DFT results

In experiments on CuBiSCl2 (Cmcm), the optical gap is 1.25 eV (at an unstated temperature, by diffuse reflectance, on a polycrystalline sample). With hybrid DFT (HSE06), we obtain for CuBiSCl2 (Cmcm) a calculated least direct gap of 1.70 eV, a density of 5.56 g/cm³ and an energy above competing phases of 28 meV/atom.
Calculations on Li3H3O2 (P2_1/m) with r²SCAN+D4 yield a density-of-states mass of the electrons of 0.84 mₑ, an electrons' least distance to the next band, among the states near their edge of 1.24 eV, an electron mass in the lightest direction of 0.64 mₑ, an electron mass in the heaviest direction of 1.03 mₑ, an electrons' distance to the next band at their edge of 1.67 eV and a density-of-states mass of the holes of 8.32 mₑ.
With r²SCAN+rVV10, we obtain for KBSe2 (C2/c) a calculated least direct gap of 2.68 eV.
With DFT (r2SCAN), we obtain for Sn2Ba (P-3m1) a net moment of 0.00 μB per atom.
Calculations on PtGe2 (Pa-3) with DFT (r2SCAN) yield a density of 10.12 g/cm³, a cohesive energy of 4.71 eV/atom and a states at Fermi level of 0.498 per eV per atom.
With r²SCAN+D4, we obtain for vanadium diantimonide (VSb2) (I4/mcm) a density of 7.75 g/cm³ and a states at Fermi level of 0.48 per eV per atom.
Calculations on PbHgY (P-62m) with DFT (r2SCAN) yield a density of 10.21 g/cm³, an energy above competing phases of 143 meV/atom, a cohesive energy of 2.84 eV/atom and a states at Fermi level of 0.73 per eV per atom.
With DFT (r2SCAN), we obtain for potassium fluoroboratoberyllate (KBe2(BO3)F2) (R-3c) an electronic permittivity of 2.19.
With DD-r²SCANH with spin-orbit coupling, we obtain for YOBr (P4/nmm) an excess of the least direct gap over the band gap by DD-r2SCANH of 0.00 eV.
Calculations on Sb2SiO5 (C2/c) with DFT (r2SCAN) yield a volume of 17.3 Å³ per atom.
With hybrid DFT (HSE06), we obtain for BiTlO2 (P2) an energy of formation of -0.87 eV per atom.
With DFT (r2SCAN), we obtain for Bi2Pd (I4/mcm) an energy of formation of -0.13 eV per atom.